Li2Ba2ZrS5 (C2/m, No. 12) (biaxially strained by +1% in the (001) plane) was studied in r²SCAN+D3(BJ), where its volume equals 23.2 Å^3/atom. Cd3SbBr2Cl (Pm, No. 6) was studied in PET-OMAD-S (machine-learned potential), where its heat of formation equals -0.61 eV/atom. Within MACE-MPA-0 (machine-learned potential), Y4VP2Se (P2/m, No. 10) (remark: without LO-TO splitting) is found to have a top zone-centre optical mode of 280 cm⁻¹. Cs2SiClBr5 (I4mm, No. 107) was studied in HSE06, where its calculated direct band gap equals 3.191 eV. NbTe2Br2 (P-1, No. 2) was studied in SevenNet-l3i5+D3(BJ) (machine-learned potential) (remark: doubtful: it relaxed to a cell whose proportions differ from the given one's by over 8%), where its heat of formation equals -0.72 eV/atom. RbSr2O6At (R-3, No. 148) was studied in r²SCAN+D3(BJ)-ATM, where its volume equals 17.5 Å^3/atom. Ca4GeSe5 (I4) was studied in PBEsol, where its volume equals 24.8 Å^3/atom. cubic tricopper nitride (biaxially strained by +1.6% in the (110) plane) was studied in MS2, where its volume equals 13.7 Å^3/atom. In the lab, unstrained Cu3N (Pm-3m) shows a volume of 13.87 Å³/atom (diffraction). Within r2SCAN, Ag2HgSiS3Se (Cm, No. 8) (remark: without LO-TO splitting) is found to have a top zone-centre optical mode of 501 cm⁻¹. Within r2SCAN, LaYS2 (R-3m) is found to have a density of states within about 0.2 eV of the Fermi energy of 0.496 states/eV per atom, an average v_F of 6.436 10⁵ m/s, a free-carrier plasma energy averaged over all directions of 5.598 eV, an in-plane Drude plasma frequency of 5.539 eV, a Drude plasma frequency for light polarized along c of 5.714 eV and a product of resistivity and electron mean free path, averaged over directions of 12.49 10⁻¹⁶ Ω m². BaZnAsH (P4/nmm, No. 129) was studied in r2SCAN, where its calculated bandgap energy equals 0.55 eV. Within r2SCAN, double perovskite barium zinc tungstate (+3.6% biaxial (110) strain at constant perpendicular cell length) is found to have a total energy per atom referenced to zero strain of 32.50 meV atom⁻¹ and a mean biaxial stress (tension positive) of 9.793 GPa.